{"compound": "rhombohedral aluminium fluoride", "experimental value": "band gap = 11.0 eV (approximate value)", "method": "GGA-PBEsol", "calculated minimum vertical band gap [eV]": 7.785}
{"compound": "cubic NiSbSc", "space_group": "F-43m, no. 216", "system": "at the lattice parameters of ScPdSb", "method": "GGA-PBEsol", "calculated minimum vertical band gap [eV]": 1.032}
{"compound": "tetragonal AsB2Sb", "space_group": "P-4m2, no. 115", "method": "WC", "calculated minimum vertical band gap [eV]": 0.827}
{"compound": "ceria (CeO2)", "space_group": "Fm-3m", "system": "+2.25% biaxial strain in the (001) plane", "experimental value": "unstrained CeO2 (fluorite, Fm-3m): smallest direct gap = 3.37 eV (powder, diffuse reflectance)", "method": "mBJ", "calculated minimum vertical band gap [eV]": 1.955}
{"compound": "rhombohedral ordered Ga0.5Al0.5N", "space_group": "R3m, no. 160", "method": "HSE06@PBE", "calculated minimum vertical band gap [eV]": 4.006}
{"compound": "GaAl2P3", "space_group": "P3m1", "method": "HSE06@PBE", "calculated minimum vertical band gap [eV]": 2.979}
{"compound": "MgGeN2", "space_group": "R-3m", "system": "-0.8% uniaxial strain along [0001]", "experimental value": "MgGeN2 (Pna21): band gap = 4.28 eV (film, optical transmittance)", "method": "r²SCAN", "calculated minimum vertical band gap [eV]": 3.495}
{"compound": "rhombohedral TlSbTe2 (thallium antimony telluride)", "space_group": "R-3m, no. 166", "method": "rSCAN", "calculated minimum vertical band gap [eV]": 0.286}
{"compound": "cubic cadmium sulphide", "space_group": "F-43m, no. 216", "experimental value": "band gap = 2.42 eV (sphalerite, 298 K)", "method": "HSE", "calculated minimum vertical band gap [eV]": 1.905}
{"compound": "RbInTe2", "space_group": "I4/mcm", "method": "PBE0@PBE", "calculated minimum vertical band gap [eV]": 2.808}
{"compound": "trigonal PbSb2O6 (lead metaantimonate)", "space_group": "P-31m, no. 162", "system": "at 12 gigapascals", "method": "HSE", "calculated minimum vertical band gap [eV]": 3.399}
{"compound": "SrAlSiH", "space_group": "P3m1", "method": "GLLB-SC", "calculated minimum vertical band gap [eV]": 2.059}